ZrGeTe3 (R-3) by HSE06 => calculated least direct gap 0.66 eV, calculated band gap with spin-orbit coupling 0.29 eV
UCa₄K₂Si₄O₁₆ (P1̄, #2) by HSE06 => calculated least direct gap 4.01 eV, calculated band gap with spin-orbit coupling 3.90 eV
La4RhSi5O18 (P1) by HSE06 => calculated least direct gap 2.64 eV
AlCdAgTe₃ (Cm, #8) by HSE06 => calculated least direct gap 1.34 eV, calculated band gap with spin-orbit coupling 1.21 eV
NiZnGeO₄ (P4₁22, #91) by HSE06 => calculated least direct gap 3.75 eV, density 6.06 g/cm³, energy above competing phases -20 meV/atom
CuCd2GaTe4 (I-4) by HSE06 => calculated least direct gap 1.32 eV, calculated band gap with spin-orbit coupling 1.06 eV
SnSb₂Te₄ (R3̄m, #166) by HSE06 => calculated least direct gap 0.46 eV
NaLaC₂O₆ (Pmc2₁, #26) by HSE06 => calculated least direct gap 6.72 eV, calculated band gap with spin-orbit coupling 6.64 eV
Yb₂O₃ (Ia3̄, #206) by r2SCAN => calculated least direct gap 0.70 eV; vs measured: band gap 4.9 eV
La₄Ba₃O₉ (R3, #146) by HSE06 => calculated least direct gap 4.37 eV
Cu₂Ba₄O₇ (Cmmm, #65) by HSE06 => calculated least direct gap 2.09 eV, calculated band gap with spin-orbit coupling 1.99 eV
Bi2MnScO6 (C2/c) by HSE06 => calculated least direct gap 3.41 eV
SiSe (Cmc2₁, #36) by HSE06 => calculated least direct gap 1.14 eV
Ba2MgN2 (I4/mmm) by HSE06 => calculated least direct gap 0.53 eV, calculated band gap with spin-orbit coupling 0.46 eV
InSrP (Pnma, #62) by HSE06 => calculated least direct gap 0.77 eV, calculated band gap with spin-orbit coupling 0.24 eV
chalcopyrite BeGeP₂ by HSE06+D3 => calculated least direct gap 1.81 eV, calculated band gap with spin-orbit coupling 1.48 eV, density 3.56 g/cm³, energy above competing phases -38 meV/atom
Mo₂ZnO₄ (Fd3̄m, #227) by r2SCAN+U => calculated least direct gap 2.59 eV, calculated band gap with spin-orbit coupling 2.44 eV
GeW2O8 (P2/c) by HSE06 => calculated least direct gap 4.38 eV, calculated band gap with spin-orbit coupling 4.23 eV, density 7.67 g/cm³, energy above competing phases 133 meV/atom
SrS₂C₂N₂ (C2/c, #15) by HSE06 => calculated least direct gap 5.11 eV, calculated band gap with spin-orbit coupling 5.01 eV, density 2.45 g/cm³, energy above competing phases 203 meV/atom
TiZrO₄ (P2₁2₁2, #18) by HSE06 => calculated least direct gap 4.35 eV, calculated band gap with spin-orbit coupling 4.35 eV; vs measured: TiZrO4 (alloy, Pbcn): band gap 3.65 eV (diffuse reflectance at room temperature)
Ra₄Sb₄Se₁₁ (Pnnm, #58) by HSE06 => calculated least direct gap 1.77 eV
TaYBa₂O₆ (I4/m, #87) by HSE06 => calculated least direct gap 5.11 eV, density 7.09 g/cm³, energy above competing phases -64 meV/atom; vs measured: TaYBa2O6 (Fm-3m): band gap 4.6 eV (powder, diffuse reflectance)
CsNdO2 (P63/mmc) by HSE06 (remark: 4f levels left out) => calculated least direct gap 4.31 eV, calculated band gap with spin-orbit coupling 4.20 eV
Sn₃BaO₄ (P3̄, #147) by HSE06 => calculated least direct gap 2.79 eV, calculated band gap with spin-orbit coupling 2.66 eV